Computed values

- In2SeS (space group R3m): PBE+D3(BJ) cell parameter a 3.949 Å, unit-cell edge length c 24.44 Å, crystallographic density Dx 5.143 g/cm^3, average nearest-neighbor distance 2.592 Å, average interlayer distance d 8.145 Å
- YOI (space group P4/nmm), nanosheet, 1L: HSE06@PBE calculated smallest direct gap 5.092 eV
- ScNbO4 (space group Pc): SevenNet-l3i5 (machine-learned potential) G_VRH 49.48 GPa, Hill-averaged Young's modulus 129.1 GPa, frequency of the highest optical mode at Γ in the computed cell 760.0 1/cm
- NiPt2CoSi2 (11-20) surface (space group R3m), 5.8 Å thick film: DFT (PBE) density of states N(E) averaged over approximately EF ± 0.2 eV 0.830 states/eV per atom
- B2NAs (space group Pm), neutral N-on-As antisite (site 1 of 3), 24-atom cell, from the pure elements: PET-OMat-S (machine-learned potential) E_f -2.3 eV
- SnBa2O4 (001) surface (space group I4/mmm), 13.4 Å thick film: MACE-MPA-0 (machine-learned potential) γ_surf 0.5 J m-2
- SnCuAg2 (100) surface (space group Pmn21), 9.2 Å thick film: DFT (PBE) workfunction 4.4 eV
- BiSc2LaO6 (space group R3), neutral vacant Sc site (VSc) (site 2 of 2), 30-atom simulation cell: revPBE total spin magnetic moment of the cell 1 Bohr magnetons, largest on-site spin moment 0.163 Bohr magnetons
- SiC (10-10) surface (space group P63/mmc), 9.9 Å thick film: r2SCAN meta-GGA density of states N(E) averaged over approximately EF ± 0.2 eV 0.358 states/eV per atom
- TaSiC2 (space group P3m1), Nb substituting for Ta, 1 in 9: r2SCAN meta-GGA substitutional energy 0.1 eV
- ZrSnSe2Te2 (space group Pm): PBE+D3(BJ) calculated band gap 0.0 eV
- MgCuO2 (space group I41/amd), (001) surface, 9.1 Å film: DFT-LDA γ_surf 0.6 J m-2
- AlGa2N3 (space group P3m1): PW91 calculated largest spacing between adjacent energy levels near the Fermi level 2.168 eV, calculated energy gap between occupied and unoccupied states 2.168 eV [lab value: AlGa2N3 (alloy, P63mc): band gap 4.09 eV (film, photoluminescence peak)]
- AlCo2Cr (space group Fm-3m), substitutional Fe on the Cr site (FeCr), 1 out of 8: MACE-MPA-0 (machine-learned potential) substitutional energy -0.3 eV
- alpha-quartz GeO2 (space group P3221): LAK (remark: doubtful: it includes the strain energy of another functional's geometry) ΔHf -1.8 eV per atom [lab value: formation enthalpy -551 kJ/mol (hexagonal, 298 K)]
- layered hexagonal AlN (10-10) surface, 11.5 Å thick film: HSE06@PBE ionization potential (IP) 5.5 eV [lab value: AlN (P63mc): ionisation energy 9.5 eV (air-exposed epitaxial film, unchanged after sputter and anneal, synchrotron ARUPS)]
- PtZr3S8 (space group R-3m), neutral Pt antisite on the Zr site (PtZr), 24-site supercell, all Δμ = 0 relative to the elemental phases: DFT (PBE) E_f 3.9 eV
- AgNi (space group P-6m2): r2SCAN meta-GGA (remark: doubtful) density of states N(E) averaged over approximately EF ± 0.2 eV 0.991 states/eV per atom, average vF 3.246 10⁵ m/s, largest on-site spin moment 0.402 Bohr magnetons
- Ga2InPSb2 (space group P3m1), neutral vacant Ga site (VGa) (next to 3 P and 1 Sb), 24-site supercell, all Δμ = 0 relative to the elemental phases: DFT (PBE) (remark: doubtful) E_f 1.4 eV
- VScAs2Cl2 (space group Pm), nanosheet, 1L: PBE+D2 (remark: doubtful) workfunction 5.0 eV
- CrSi2 (space group I4/mmm), neutral vacant Cr site (VCr), Cr-rich limit, 27-atom supercell: r2SCAN meta-GGA (remark: doubtful: it includes the strain energy of another functional's geometry) E_f 3.2 eV
- ZnMg3O4 (space group P-43m): PET-OMat-S (machine-learned potential) incompressibility 117 GPa
- Bi2Br3Cl3, nanosheet: r2SCAN meta-GGA (remark: doubtful) electron affinity 4.2 eV
- SnGeTe2 (space group Cm), (010) surface, 8.5 Å film: HSE06@PBE ionization potential (IP) 4.6 eV
- LuYNi2In (space group Amm2): MACE-MPA-0 (machine-learned potential) G_VRH 36.63 GPa, Hill-averaged Young's modulus 95.52 GPa
- L10 NiFe (space group P4/mmm), (101) surface, 12.3 Å film: r²SCAN+rVV10 density of states N(E) averaged over approximately EF ± 0.2 eV 0.716 states/eV per atom, near-EF spin polarization -59.34 %, largest on-site spin moment 3.119 Bohr magnetons
- BiIn2Ag3O6 (010) surface (space group C2/m), 15.3 Å thick film: DFT (PBEsol) ionization potential (IP) 5.1 eV
- SiGe (space group P-3m1), substitutional Pb on the Ge site (PbGe) (next to 4 Si), 1 out of 16: DFT (PBEsol) cell parameter a 3.949 Å, unit-cell edge length c 12.93 Å, average distance from the dopant site to its 4 nearest neighbors 2.568 Å, volume change per atom 1.959 %
- ZnMg2O3 (space group I4/mmm), neutral Mg antisite on the Zn site (MgZn), in-plane strain: +0.75% biaxial, plane: (001), cell size: 30 atoms, μi = μi(pure element): DFT (PBE) (remark: doubtful: it includes the strain energy of another functional's geometry) E_f -2.7 eV
- MgO (space group Fm-3m), Au substituting for Mg, 6.25% Au: DFT (PBEsol) cell parameter a 4.259 Å, average distance from the dopant site to its 6 nearest neighbors 2.264 Å, volume change per atom 3.552 %
- beta-PtI2 (110) surface, 10.3 Å thick film: PET-OMAD-S (machine-learned potential) γ_surf 0.2 J m-2
- TaC, (001) film, about 9 Å thick, with Nb for the outermost Ta: DFT (PBE) density of states N(E) averaged over approximately EF ± 0.2 eV 0.412 states/eV per atom